{"compound": "Mg1 S4 W1", "space_group": "P2/c, no. 13", "system": "ε_biax = -4.5% in the (100) plane", "method": "PET-MAD-S 1.6 (machine-learned potential)", "strain energy per atom [meV atom⁻¹]": 33.49, "mean biaxial stress (tension positive) [GPa]": -6.066}
{"compound": "Al4 Cu1", "space_group": "I4/mmm, no. 139", "method": "DFT-PBEsol", "bulk modulus B_0 [GPa]": 97}
{"compound": "Sn2TiSe6", "space_group": "C2/m", "method": "DFT-HSE06", "remark": "doubtful: it includes the strain energy of another functional's geometry", "formation enthalpy [eV per atom]": -0.59}
{"compound": "Cu1 Nd1 P2", "space_group": "I4̄m2, no. 119", "method": "DFT-HSE06", "magnetic moment [μB/atom]": 0.74}
{"compound": "Cu2 Mg6 Pd1", "space_group": "P3̄m1, no. 164", "method": "DFT-r2SCAN", "formation enthalpy [eV per atom]": -0.16}
{"compound": "NaCl-type CsF", "measured": "shear modulus = 9.61 GPa (NaCl structure, polycrystal, 298 K, Voigt-Reuss-Hill average of single-crystal constants, from single-crystal elastic constants), Young's modulus = 25.41 GPa (NaCl structure, polycrystal, 298 K, Voigt-Reuss-Hill average of single-crystal constants, from single-crystal elastic constants), C11 = 44.06 GPa (NaCl structure), C12 = 13.8 GPa (NaCl structure), C44 = 7.03 GPa (NaCl structure, single crystal, 298 K, adiabatic, ultrasonic), Poisson's ratio = 0.318 (Voigt-Reuss-Hill average of Haussühl's measured elastic constants)", "method": "DFT-r2SCAN", "G_H [GPa]": 10.84, "E_Hill [GPa]": 28.59, "elastic stiffness constant C11 [GPa]": 52.56, "elastic stiffness constant C12 [GPa]": 13.03, "elastic stiffness constant C44 [GPa]": 7.09, "ν_H": 0.318}
{"compound": "Cu2 Li1 S3 Se1 V1", "space_group": "Cm, no. 8", "method": "DFT-PBEsol", "bulk modulus B_0 [GPa]": 28}
{"compound": "ordered Al₀.₅Ga₀.₅P₀.₇₅As₀.₂₅", "space_group": "P3m1, no. 156", "method": "DFT (LDA)", "volume [Å3/atom]": 20.4}
{"compound": "tetragonal LaVO₄", "space_group": "I4₁/amd, no. 141", "system": "under 3 GPa", "measured": "LaVO4 (P21/c) at ambient pressure: volume = 13.90 Å³/atom (293 K, diffraction)", "method": "TPSS", "volume [Å3/atom]": 15.1}
{"compound": "La5 Na1 S8", "space_group": "I4̄, no. 82", "method": "DFT-PBEsol", "remark": "without LO-TO splitting", "maximum zone-center phonon frequency (no LO-TO splitting) [cm^-1]": 282}
{"compound": "C1 Si1 Sn2", "space_group": "P3m1, no. 156", "system": "+1% uniaxial strain parallel to [0001]", "method": "mBEEF", "D(E) averaged from about 0.2 eV below to about 0.2 eV above E_F [states/eV per atom]": 0.113, "strain energy per atom [meV atom⁻¹]": 0.536, "uniaxial normal stress (compression negative) [GPa]": 1.862}
{"compound": "Co1 Hf1 Ni1 Si3", "space_group": "R3m, no. 160", "method": "DFT (LDA)", "volume [Å3/atom]": 14.0}
{"compound": "Be1 Cd2 S4 Zn1", "space_group": "R3m, no. 160", "system": "+2.4% uniaxial strain parallel to [112̄0]", "method": "PET-OMAD-S+D3(BJ) (machine-learned potential)", "volume [Å3/atom]": 20.1}
{"compound": "C1 N2 Ni1", "space_group": "Cmcm, no. 63", "method": "DFT (LDA)", "magnetic moment [μB/atom]": 0.00}
{"compound": "Hf1 Pt3 S3 Se5", "space_group": "Pm, no. 6", "method": "rVV10", "volume [Å3/atom]": 22.3}
{"compound": "TiWS2Te2", "space_group": "P-6m2", "system": "+1% uniaxial strain along [11-20]", "method": "r2SCAN+rVV10", "mean transverse strain ε_trans [%]": -0.214}
{"compound": "Al2 Ba1 Sn3", "space_group": "P6/mmm, no. 191", "method": "WC", "remark": "doubtful: it includes the strain energy of another functional's geometry", "formation enthalpy [eV per atom]": -0.17}
{"compound": "Al2 B1 Ga1 P4", "space_group": "Pmm2, no. 25", "system": "under 4.5 GPa", "method": "DFT-HSE06", "theoretical smallest direct gap [eV]": 1.572}
{"compound": "CdHgZn2Te4", "space_group": "P3m1", "method": "DFT-r2SCAN", "formation enthalpy [eV per atom]": -0.45}
{"compound": "Au2HgSnSeTe3", "space_group": "Cm", "method": "vdW-DF3-opt2", "remark": "doubtful: the cells may differ in a second way, such as a distortion that only some of them made, so their differences needn't come from the stated change", "volume [Å3/atom]": 31.5}
{"compound": "V2S3Se", "space_group": "Pm", "method": "rVV10", "D(E) averaged from about 0.2 eV below to about 0.2 eV above E_F [states/eV per atom]": 0.486, "spin polarisation near the Fermi level [%]": -63.04, "maximum local spin moment [Bohr magnetons]": 0.810}
{"compound": "YFI2", "space_group": "P63/mmc", "method": "DD-RSH-CAM", "theoretical bandgap energy [eV]": 4.47}
{"compound": "Br2 Cl4 Ga1 Ge1 Rb1", "space_group": "C2, no. 5", "method": "DFT (LDA)", "effective mass of electrons [m_0]": 0.79}
{"compound": "Br4 Cd1 Cl2 Ir1 Rb1", "space_group": "C2, no. 5", "system": "+3.6% biaxial strain parallel to (100), zero out-of-plane strain", "method": "DFT-PBEsol", "remark": "without LO-TO splitting", "maximum zone-center phonon frequency (no LO-TO splitting) [cm^-1]": 313}